Computed values

PBEsol gives Al2GaPAs2 (Imm2) a calculated band gap of 1.35 eV. PET-OMAD-S (machine-learned potential) gives CdSe (P63/mmc) a mean atomic volume of 22.7 Å³/atom. When CdSe (P63mc) is measured, the volume is 28.05 Å³/atom (diffraction). PBEsol predicts that InAl<sub>3</sub>N<sub>4</sub> (P3m1) (uniaxial strain ∥ [0001]: -1.2%) has a calculated minimum direct energy gap of 1.481 eV. LDA gives ZrMoS<sub>4</sub> (P-6m2) a mean atomic volume of 18.9 Å³/atom. r2SCAN predicts that Li<sub>2</sub>BeCrO<sub>4</sub> (C222<sub>1</sub>) has a magnetization M of 0.25 μB/atom. LDA predicts that P<sub>2</sub>TaNbO<sub>8</sub> (I-4m2) has a calculated band gap of 0.00 eV. PBE predicts that TiN has a mean atomic volume of 9.6 Å³/atom. As measured, TiN (Fm-3m) has a volume of 9.51 Å³/atom (diffraction). PBE predicts that Pb3SnTi2O9 (Cm) has a reciprocal of the direction-averaged inverse hole effective mass of 0.578 m_e. PBEsol gives Rb<sub>4</sub>LiF<sub>5</sub> (R-3m) a calculated band gap of 5.62 eV. PBE predicts that Co<sub>3</sub>Ni<sub>5</sub>B<sub>4</sub> (Amm2) (at 2 GPa) has a DOS near E<sub>F</sub> (about ±0.4 eV) of 0.905 states/eV per atom, a spin polarization P close to the Fermi level of -20.27 % and a largest local spin magnetic moment μ<sub>spin</sub> of 0.620 Bohr magnetons. PBE gives a sheet of ZrSnS2Se2 (+2% uniaxial strain along a shortest lattice vector, other dimensions held) (remark: doubtful) a WF of 6.21 eV. MACE-MPA-0 (machine-learned potential) predicts that EuGe2-type CaSi<sub>2</sub> (biaxially strained by -2.25% in the (11-20) plane) has an elastic strain energy of 8.087 meV/atom and a direction-averaged in-plane stress σ<sub>ip</sub> (positive for tension) of -2.795 GPa. LDA gives hcp Mn (P6<sub>3</sub>/mmc) (at 6 GPa) a DOS near E<sub>F</sub> (about ±0.2 eV) of 1.281 states/eV per atom. r2SCAN predicts that Pd<sub>2</sub>GeSi (P2<sub>1</sub>/m) (sheared by +4.5% between the [001] and [100] axes) has a DOS near E<sub>F</sub> (about ±0.2 eV) of 0.279 states/eV per atom, an elastic strain energy of 9.078 meV/atom and a σ<sub>shear</sub> of 4.201 GPa. Tersoff (force field) gives ZnO (+1.5% [11-20] uniaxial strain, lateral dimensions fixed) an elastic strain energy of 1.567 meV/atom and a uniaxial stress σ (positive in tension) of 2.709 GPa. PW91 gives Fe5Co3Ni2 (Cmmm) (+2% biaxial strain in the (001) plane) a DOS near E<sub>F</sub> (about ±0.2 eV) of 1.012 states/eV per atom, a spin polarization P close to the Fermi level of -54.63 % and a largest local spin magnetic moment μ<sub>spin</sub> of 2.618 Bohr magnetons. LDA gives NbSnS4 (P2/m) (at 1 GPa) a mean atomic volume of 20.0 Å³/atom. vdW-DF-cx gives Ir a mean atomic volume of 14.2 Å³/atom. In experiments on it, the volume is 14.15 Å³/atom (diffraction). PET-OMat-S (machine-learned potential) predicts that In<sub>2</sub>GaN<sub>3</sub> (P3m1) has a mean atomic volume of 14.6 Å³/atom. PBE predicts that SrPbTi<sub>2</sub>O<sub>6</sub> (P4/mmm) (under biaxial strain of +1.5% in the (001) plane, other dimensions fixed) has an elastic strain energy of 6.431 meV/atom and a direction-averaged in-plane stress σ<sub>ip</sub> (positive for tension) of 5.601 GPa. PET-MAD-S 1.6 (machine-learned potential) predicts that In2NP (P3m1) (+4.5% shear strain between [1-100] and [0001]) (remark: without LO-TO splitting) has a top zone-centre optical mode of 503 cm-1. MACE-MPA-0+D3(BJ) (machine-learned potential) predicts that MgZn<sub>2</sub>O<sub>3</sub> (Cm) has a mean atomic volume of 12.0 Å³/atom. rigid-ion Morse (force field) predicts that ZnTiO<sub>3</sub> (Pna2<sub>1</sub>) (under biaxial strain of +3% in the (001) plane, other dimensions fixed) (remark: doubtful) has a lowest zone-center optical phonon frequency (negative if imaginary) of 56.94 cm-1. PBE gives zinc-blende InP (F-43m) (-3% biaxial strain in the (001) plane) a calculated minimum direct energy gap of 0.474 eV. When unstrained InP (sphalerite, F-43m) is measured, the band gap is 1.35 eV (at Γ).